DFT results

Q: What does B3PW91 give for BiMg₂SbO₆ (R3̄)?
A: The calculated minimum vertical band gap is 4.694 eV and the median energy of optical transitions is 8.694 eV.

Task: estimate the GW (G0W0 from r2SCAN) result for Al₄ZnAs₄S (R3m) (biaxially strained by -3.6% in the (0001) plane).
Answer: calculated minimum vertical band gap 2.413 eV

Task: estimate the B3LYP result for Sr₂OTe (P4/nmm).
Answer: calculated minimum vertical band gap 3.343 eV and median energy of optical transitions 7.035 eV

Task: estimate the DFT-HSE06 result for AlHg₂NaS₄ (I4̄2m).
Answer: calculated minimum vertical band gap 2.080 eV

Q: What does DFT-HSE06 give for ordered Cd₀.₇₅Hg₀.₂₅Te (Fmm2) (uniaxially strained by +0.75% along [110])?
A: The calculated minimum vertical band gap is 1.060 eV and the directionally averaged hole effective mass (harmonic mean) is 0.176 m_e.
When Cd0.75Hg0.25Te (alloy, F-43m) is measured, the optical gap is 1.03 eV (film, electrodeposited, annealed at 300 C, optical absorption).

Q: What does DD-RSH-CAM give for Zn₂SeO (P4̄m2)?
A: The calculated minimum vertical band gap is 2.002 eV.

Task: estimate the MS-B86bl result for CdZnSe2 (Pna21) (on the lattice of CdZnS2).
Answer: calculated minimum vertical band gap 1.607 eV
In the lab, unstrained CdZnSe2 (alloy, F-43m) shows a band gap of 2.1 eV (experimental value quoted from Adachi's 2009 compilation).

Task: estimate the r2SCAN+rVV10 result for MgPbPF (P4/nmm) (in the unit cell of BaMgPF).
Answer: calculated minimum vertical band gap 1.345 eV

Task: estimate the GW (G0W0 from r2SCAN) result for TiZrSr₂O₆ (P4/mmm) (in the unit cell of Ba₂ZrTiO₆).
Answer: calculated minimum vertical band gap 3.852 eV and median energy of optical transitions 8.894 eV

Q: What does DFT-HSE06 give for InAl3Sb3As (P3m1)?
A: The calculated minimum vertical band gap is 0.333 eV.

Q: What does evGW0@r2SCAN give for SO2 (Aea2)?
A: The calculated minimum vertical band gap is 8.172 eV.

Task: estimate the DFT-PBEsol result for ordered Cs₀.₅Na₀.₅Br (P4/nmm).
Answer: calculated minimum vertical band gap 4.068 eV

Q: What does DFT-HSE06 give for B20 iron monosilicide (uniaxially strained by -1.5% along [110])?
A: The calculated minimum vertical band gap is 1.512 eV, the total energy per atom referenced to zero strain is 3.578 meV/atom and the σ (uniaxial, tension positive) is -7.182 GPa.
As measured, unstrained FeSi (P213) has a smallest direct gap of 0.08 eV (single crystal, 4.2 K, infrared reflectivity and THz spectroscopy).

Task: estimate the SCAN0 result for Rh₃Li₂NaSe₆ (R3̄).
Answer: calculated minimum vertical band gap 2.451 eV

Task: estimate the M08-SO result for C₂₀H₁₀N₄O₂ (P1̄) (under 3 GPa pressure).
Answer: calculated minimum vertical band gap 4.033 eV

Q: What does r2SCAN+D3(BJ) give for pentaerythritol (C₅H₁₂O₄) (under 8 GPa pressure)?
A: The calculated minimum vertical band gap is 6.254 eV.